DFT results

Al2 K1 Rb1 S4 [Pm] was studied in DFT-HSE06, where its volume equals 31 Å³ per atom.
Mg3 Mo1 P4 [Pmn2_1] (-0.5% strain applied along the [100] axis) was studied in DFT-r2SCAN, where its volume equals 24 Å³ per atom.
Within DFT-r2SCAN, Ce1 Fe1 Ge3 [I4mm] (+2% strain applied along the [001] axis) is found to have a volume of 18 Å³ per atom.
Ag1 As1 Na2 S4 [I-4] was studied in BEEF-vdW, where its volume equals 24 Å³ per atom.
ThSi2-type YSi2 [I4_1/amd] (-1.5% strain applied along the [100] axis) was studied in r2SCAN+D3(BJ)-ATM+SOC, where its volume equals 19 Å³ per atom. In experiments on unstrained YSi2 (P6/mmm), the volume is 17.53 Å³/atom (diffraction).
HfIr2Ga [I4/mmm] (-2.4% biaxial strain in the (001) plane) was studied in TM, where its volume equals 15 Å³ per atom.
As1 Ca1 Rh1 [P-6m2] was studied in DFT-PBEsol, where its volume equals 20 Å³ per atom.
Bi1 Cd1 Li2 Mg1 Sb1 [Pmm2] was studied in DFT-r2SCAN, where its volume equals 25 Å³ per atom.
Within rev-vdW-DF2, ordered PtSe0.5S1.5 [P-3m1] is found to have a volume of 19 Å³ per atom.
Within DFT-PBEsol, Ag1 Cu1 Ge1 Te4 Zn1 [I-4] (biaxially strained by -1.5% in the (001) plane) is found to have a volume of 28 Å³ per atom.
Within rVV10, Ge3 S3 Se1 Te2 [P31m] is found to have a volume of 24 Å³ per atom.
Within MACE-MPA-0 (machine-learned potential), Cu2 Mo1 Ni1 [P4mm] is found to have a volume of 13 Å³ per atom.
Cs1 F6 Li1 Pd1 [P312] was studied in SOGGA, where its volume equals 17 Å³ per atom.
ordered CdS0.4Se0.6 [I-4m2] was studied in DFT-r2SCAN, where its volume equals 27 Å³ per atom.
Ba2 Ga1 In1 O5 [Ima2] was studied in DFT-PBEsol, where its volume equals 16 Å³ per atom.
C3 Hf3 Ta2 V1 [P3m1] was studied in DFT-PBEsol, where its volume equals 14 Å³ per atom.
Within DFT-PBEsol, Cd1 Mg1 S1 Se1 [P6_3mc] is found to have a volume of 25 Å³ per atom.
Cu1 Mg1 Zr1 [P4/nmm] was studied in PET-OMat-S (machine-learned potential), where its volume equals 19 Å³ per atom.
Mg4 S4 Te1 Zn1 [Imm2] was studied in PET-MAD-S 1.6 (machine-learned potential), where its volume equals 24 Å³ per atom.
Within r2SCAN+D3(BJ)-ATM, SrInAlTe2Se2 [Pnc2] is found to have a volume of 32 Å³ per atom.
Ir1 O6 Ru1 Sr1 [P312] was studied in SevenNet-l3i5 (machine-learned potential), where its volume equals 14 Å³ per atom.
Co1 Fe1 Ge4 Mn2 Y2 [C222] was studied in DFT-HSE06, where its volume equals 18 Å³ per atom.
ordered Si0.5Sn0.5 [Pmma] was studied in DFT-PBEsol, where its volume equals 27 Å³ per atom.
Within DFT-PBEsol, Ga1 Pd1 [Pnma] is found to have a volume of 15 Å³ per atom. Experiment gives Ga1 Pd1 (P213) a volume of 14.68 Å³/atom (295 K, diffraction).